First-principles data

[DFT-PBEsol] rhombohedral ordered In0.4Ga0.6As in R3m: lowest optical phonon at the zone centre (negative if imaginary) = 33.73 cm⁻¹
[HSE06+D3(BJ)-ATM] hexagonal Ca3SiTe in P-6m2: calculated smallest direct gap = 1.048 eV
[PET-MAD-S 1.6+D3(BJ) (machine-learned potential)] rhombohedral In2S3 in R-3m (remark: without LO-TO splitting): highest zone-center phonon frequency = 298 cm⁻¹ [experiment: In2S3 (tetragonal defect spinel, I41/amd): highest zone-centre phonon 367 cm⁻¹ (Raman scattering)]
[DFT-PBEsol] tetragonal Ba3Sn2 in P43212: volume = 38.3 Å³ per atom
[DFT-r2SCAN] tetragonal ordered Hf0.75Zr0.25O2 in P-42m, under uniaxial strain of -1% in the [001] direction: lattice constant a = 5.073 Å, lattice constant c = 5.157 Å, density = 9.444 g/cm³, mean distance to the nearest neighbour = 2.063 Å, mean transverse strain = 0.111 %
[DFT-r2SCAN] C14 Al2Hf, (0001) in-plane biaxial strain of +2%: volume = 17.5 Å³ per atom
[MACE-MPA-0 (machine-learned potential)] Ir2NiCoAl8 in C222: lowest optical phonon at the zone centre (negative if imaginary) = 51.86 cm⁻¹
[DFT-PBE] rhombohedral InP2Tl in R3m, (11-20) in-plane biaxial strain of -1% (remark: without LO-TO splitting): highest zone-center phonon frequency = 306 cm⁻¹